DFT results

Ru3Ba4O10 (Cmce) | HSE06+D3 | m_spin(Ru) 1.21 Bohr magnetons [expt.: ordered moment 1 μB (for Ru, roughly, the largest, on the Ru at the trimers' ends)]
mullite-type Mn2BiO5, on the r2SCAN+U structure | DFT-HSE06 (remark: on the structure from r²SCAN+U, of the electrons alone, at long wavelengths) | optical refractive index 2.55 | birefringence 0.287
NiAs-type nickel(II) sulfide | DFT-r2SCAN | average volume per atom 14 Å3/atom [expt.: volume 13.71 Å³/atom (300 K, diffraction)]
terbium nitride (TbN) (Fm-3m) | RPBE (remark: 4f levels left out) | computed smallest direct band-gap energy Eg,dir 0.42 eV
osmium diselenide (OsSe2) (Pa-3) | DFT-PBEsol | average volume per atom 17 Å3/atom [expt.: volume 17.52 Å³/atom (diffraction)]
SnNiCu2 (Fm-3m) | optB88-vdW | net spin moment 0.0 μB per atom
red bronze Mo3KO9 (C2/m), on the r2SCAN+U structure | HISS | computed smallest direct band-gap energy Eg,dir 1.36 eV
B2 AuY | revPBE | formation energy -0.9 eV/atom
xenotime YPO4 (I41/amd) | r²SCAN+rVV10 | a-axis lattice constant 6.876 Å | c-axis lattice parameter 6.020 Å [expt.: a = 6.882, c = 6.018 Å (zircon)]
beta-cesium sulfate | BLYP | highest Γ-point phonon frequency including LO-TO splitting 1066 cm⁻¹
cesium hexafluorohafnate (Cs2HfF6) (P-3m1) | r²SCAN+rVV10 | formation energy -3.8 eV/atom
rhombohedral bismuth ferrite | PBE+D3, Reuss's bound, as under hydrostatic pressure | bulk modulus B 103 GPa [expt.: bulk modulus 100 GPa (powder, synchrotron XRD in a diamond anvil cell at room temperature)]
EuKGeS4 (P21) | r²SCAN+D3 | formation energy -1.3 eV/atom
iron trigallide (FeGa3) (P42/mnm), on the r2SCAN structure | HSE06 with spin-orbit coupling | computed smallest direct band-gap energy Eg,dir 1.50 eV
A15 AuNb3 | DFT-HSE06 | Debye temperature 331 K [expt.: Debye temperature 280 K (A15, calorimetric)]
indium vanadate-III, on the r2SCAN structure | LC-ωPBE | computed smallest direct band-gap energy Eg,dir 10.25 eV
claudetite (As2O3) (P21/c) | PBE+D3 | formation energy -1.2 eV/atom [expt.: formation enthalpy -654.8 kJ/mol (monoclinic (claudetite), 298 K)]
magnesium metasilicate ilmenite | vdW-DF3-opt2 | computed smallest direct band-gap energy Eg,dir 6.15 eV [expt.: MgSiO3 (enstatite, Pbca): band gap 8.8 eV (300 K, normal-incidence specular reflectance)]
C15 HfV2 (Fd-3m) | DFT-PBE | m_spin(V) 0.00 Bohr magnetons
Ca4GdO(BO3)3 (Cm) | DFT-PBE | G (polycrystalline average) 41.8 GPa | effective isotropic Young modulus Y 110 GPa | polycrystalline Poisson's ratio ν 0.311 | C11 158 GPa | C12 61.2 GPa | C13 73.0 GPa
WAl4 (Cm) | OFR2 | a-axis lattice constant 5.235 Å | b lattice parameter 17.653 Å | c-axis lattice parameter 5.196 Å | β 99.90 °
rock-salt lead telluride (Fm-3m) | revPBE+D3 | G (polycrystalline average) 27.4 GPa | effective isotropic Young modulus Y 67.9 GPa | polycrystalline Poisson's ratio ν 0.241 | C11 132 GPa | C12 -0.3 GPa | C13 -0.3 GPa [expt.: shear modulus 23.1 GPa, Young's modulus 54.1 GPa (300 K, ultrasonic pulse-echo), Poisson's ratio 0.28 (rock salt, ultrasonic sound velocity), C11 105.3 GPa (single crystal, 300 K), C12 7.65 GPa (303.2 K, measured by Houston et al.)]
Ti2AlN (P63/mmc) | optB88-vdW | bulk modulus B 156 GPa [expt.: bulk modulus 169 GPa (MAX phase)]
C15 Bi2Cs | vdW-DF2 | a-axis lattice constant 10.151 Å [expt.: a = 9.746 Å (C15)]
aluminum antimonide (AlSb) (F-43m) | r²SCAN+rVV10 | average volume per atom 29 Å3/atom [expt.: volume 28.86 Å³/atom (diffraction)]
AuAgTe4 (P2/c) | r²SCAN0 | G (polycrystalline average) 18.5 GPa | effective isotropic Young modulus Y 46.6 GPa | polycrystalline Poisson's ratio ν 0.259 | C11 62.2 GPa | C12 24.1 GPa | C13 22.5 GPa
grossular garnet Al2Ca3Si3O12 | r²SCAN+rVV10 | P-wave velocity 9.42 km s⁻¹ | shear sound velocity 5.52 km s⁻¹ | Debye temperature 836 K [expt.: longitudinal speed of sound 9.331 km/s (295 K, Voigt-Reuss-Hill average of measured elastic constants), transverse speed of sound 5.43 km/s (grossular (garnet)), Debye temperature 824 K (grossular garnet, 300 K)]
K2EuSiSe5 (P21/c) | r²SCAN+rVV10 | net spin moment 0.8 μB per atom
tetragonal lanthanum oxychloride | DFT-r2SCAN | formation energy -3.5 eV/atom [expt.: formation enthalpy -993.7 kJ/mol (powder, 298 K)]
MnP-type chromium arsenide | DFT-PBE | average volume per atom 15 Å3/atom [expt.: volume 15.57 Å³/atom (diffraction)]
GaHfPd2 (Fm-3m) | rVV10 | a-axis lattice constant 6.470 Å
α-cesium chloride (Pm-3m) | RPBE (remark: without LO-TO splitting) | top zone-centre optical mode 48 cm⁻¹ [expt.: CsCl (Pm-3m): highest zone-centre phonon 101 cm⁻¹ (film, far-infrared transmission)]